Computed values

compound	space group	case	theory	remark	result	measured
CrTi₂N₃	C2/m	applied [010]–[001] shear of +4.5%	vdW-DF-cx	-	net moment 0.2 μB/atom	-
Pb₂ScKO₆	Amm2	at a pressure of 12 GPa	r2SCAN	-	calculated band gap 0.4 eV	-
Ge2Ga2S5	P-3m1	-	MS2	doubtful: it includes the strain energy of another functional's geometry	energy of formation -0.4 eV/atom	-
AgInO	P4/mmm	-	RPBE	-	density of states within about 0.2 eV of the Fermi level 0.168 states/eV per atom; mean Fermi velocity 7.031 10⁵ m/s	-
Co₃Fe₃Mn₂	Pmm2	+3.6% strain applied along the [100] axis	r2SCAN	-	density of states within about 0.2 eV of the Fermi level 0.965 states/eV per atom; spin polarisation near the Fermi level -49.75 %; largest spin moment on one atom 2.981 μB	-
SnGe₃S₂Se₂	Pm	-	rev-vdW-DF2	-	lattice constant a 4.450 Å; lattice constant b 3.847 Å; lattice constant c 10.91 Å; density 4.965 g/cm³; mean distance to the nearest neighbour 2.534 Å; β of the conventional cell 90.01 °	-
rock-salt LiCl	-	under biaxial strain of +2.4% in the (110) plane, other dimensions fixed	HSE06@PBE	-	calculated smallest direct gap 7.513 eV	unstrained LiCl (NaCl structure, Fm-3m): band gap = 9.5 eV (approximate value)
Pt₃Ir₃Hf₂B₂	P4mm	-	PBE	-	density of states within about 0.2 eV of the Fermi level 0.387 states/eV per atom	-
V₂Ti₂HfN₅	R3m	biaxially strained by +1.6% in the (0001) plane	PBE	-	volume 10 Å³/atom	-
Cd₂CaAs₂	P3̄m1	biaxially strained by -1.5% in the (0001) plane	PBE0	-	calculated smallest direct gap 1.500 eV	-
Nb₂S₃Se	-	two-dimensional (2D) nanosheet, strained +4.8% along both in-plane axes	PBE	doubtful	work function 6.1 eV	-
Na14Mn2O9	P-3	-	PBE+U	-	net moment 0.4 μB/atom	-
AlLaK₂Te₄	C2/m	-	PBE	doubtful: the gap is so narrow that the bands may be inverted	mean electron mass 0.13 m_e	-
Sn₂GeSi₅	Cm	-	MACE-MPA-0 (machine-learned potential)	without LO-TO splitting	top optical phonon 395 cm-1	-
Sr3PBi	Pm-3m	-	r2SCAN+SOC	-	longitudinal speed of sound in a polycrystal 3.809 km/s; transverse speed of sound in a polycrystal 2.311 km/s; elastic Debye temperature 225.6 K	-
Ti₄Hf₃N₇	R3̄m	biaxially strained by +0.8% in the (0001) plane	PET-MAD-S 1.6 (machine-learned potential)	-	energy relative to the unstrained cell 1.657 meV/atom; mean in-plane stress, positive in tension 3.172 GPa	-
akimotoite (MgSiO3)	R-3	+3% biaxial strain in the (0001) plane, other dimensions held	PBE	-	energy relative to the unstrained cell 26.52 meV/atom; mean in-plane stress, positive in tension 14.73 GPa	-
SnSi3	P3m1	+3.6% uniaxial strain along [1-100]	PBEsol	-	lowest optical phonon at the zone centre (negative if imaginary) 64.15 cm⁻¹	-
hcp Co	-	-	AM05	-	transverse speed of sound in a polycrystal 3.596 km/s; elastic Debye temperature 549.0 K	transverse speed of sound = 3.049 km/s (298 K), Debye temperature = 385 K (hexagonal, mean value)
Au₂BaO₄	I4₁/a	-	PW91	-	volume 16 Å³/atom	volume = 15.14 Å³/atom (diffraction)
GeHf₂O₆	C222	-	r2SCAN	-	density 4.475 g/cm³; mean distance to the nearest neighbour 1.824 Å; lattice constant a 6.003 Å; lattice constant b 10.03 Å; lattice constant c 6.479 Å; mean distance from the Hf site to its 4 nearest neighbours 1.931 Å	-
AuAgSn3	C2	-	PBEsol	-	lattice constant a 6.360 Å; lattice constant b 11.85 Å; lattice constant c 6.309 Å; density 9.275 g/cm³; mean distance to the nearest neighbour 2.764 Å; β of the conventional cell 95.47 °	-
Ga₃Co₂Ir	P4/mmm	at a pressure of 9 GPa	PBE	-	density of states within about 0.2 eV of the Fermi level 0.384 states/eV per atom; spin polarisation near the Fermi level 26.18 %; largest spin moment on one atom 0.308 μB	-
Sn₃La₅	P6₃/mcm	-	PBE	-	volume 34 Å³/atom	-
MoW	R3̄m	at a pressure of 9 GPa	PBEsol	-	change in volume -3.065 %	-
AgYSTe	Pmm2	biaxially strained by -2% in the (001) plane	PET-OMat-S+D3(BJ) (machine-learned potential)	-	volume 24 Å³/atom	-
MnKCsF₄	I4mm	-	PBEsol+U	-	volume 18 Å³/atom	-
Sc₂Te₃	R3̄m	-	LDA	doubtful: the gap is so narrow that the bands may be crossed or inverted	calculated smallest direct gap 0.888 eV	-
cinnabar-type HgSe	P3221	on the lattice of HgS	LDA (VWN)	-	calculated smallest direct gap 0.559 eV	unstrained HgSe (F-43m): band gap = 0.0 eV (zero-gap material)
Sr₂OBr₂	Cmmm	-	HSE06@PBE	-	calculated smallest direct gap 4.833 eV	-
4H-ZnS	P63mc	-0.8% biaxial strain in the (0001) plane	PET-OMat-S+D3(BJ) (machine-learned potential)	-	volume 19 Å³/atom	unstrained ZnS (4-layer polytype, P63mc): volume = 19.81 Å³/atom (diffraction)
MoNbO₅	Amm2	under biaxial strain of -2.25% in the (001) plane, other dimensions fixed	PBEsol	doubtful	largest spin moment on one atom 0.192 μB	-